Simulation summary

1. SrLaCuSe$_{3}$ (P2$_{1}$/m), (010) face, 4.1 Å film: DFT-r2SCAN IP 4.89 eV
2. zircon-type scandium vanadate (I4$_{1}$/amd), (110) face, 9.6 Å film: HISS IP 9.49 eV
3. Ba$_{2}$Sb$_{2}$AsP$_{3}$ (P1): MACE-MPA-0 (machine-learned potential) K$_{0}$ 31 GPa
4. ZrCu$_{7}$Al$_{5}$ (C2): HSE03 mean density of states in a window of roughly ±0.4 eV centred on E$_{F}$ 0.235 states/eV per atom
5. Ba$_{2}$TiSnO$_{6}$ (Fm$\bar{3}$m), neutral interstitial H atom, 40-atom cell: PBEsol+DMFT maximum long-time d-shell magnetic moment in the paramagnetic phase 0.959 μ_B, max. d-shell μ$_{inst}$ 1.397 μ_B
6. NiSnSb (Pmn2$_{1}$): BEEF-vdW mean density of states in a window of roughly ±0.4 eV centred on E$_{F}$ 0.409 states/eV per atom
7. ScZrRuAg (P4mm), (110) surface, 6.7 Å film: r2SCAN+D3(BJ) calculated band gap 0.00 eV
8. Mo$_{2}$Cr (P$\bar{3}$m1), (0001) face, 13.2 Å film: DFT-r2SCAN mean nearest-neighbour distance 2.529 angstrom, height difference between the highest and lowest nuclei in the film 11.93 angstrom, minimum atomic pair distance r$_{min}$ 2.443 angstrom
9. Cd$_{7}$HgSe$_{7}$Te (P3m1): MACE-MPA-0 (machine-learned potential) formation energy -0.56 eV per atom
10. K$_{2}$Li$_{2}$SeTe (P4mm), neutral Te antisite on the Se site, 48-atom cell: DFT-HSE06 mean radial displacement of the defect's first coordination shell (positive outward) 0.124 angstrom, maximum displacement of a host atom from its unrelaxed position 0.129 angstrom
11. Cu3AsS4 (P-43m), W substituting for As, 1 in 4: DFT-r2SCAN ΔE$_{sub}$ -1.28 eV
12. YBO$_{2}$Se (Cmc2$_{1}$), Cl atom occupying an O lattice site (next to 2 B), 1 in 12: BLYP calculated width of the largest electronic gap close to E$_{F}$ 2.055 eV, calculated ε(lowest unoccupied) − ε(highest occupied) 0.000 eV [lab value: undoped YBO2Se (Cmc21): band gap = 3.45 eV (optical)]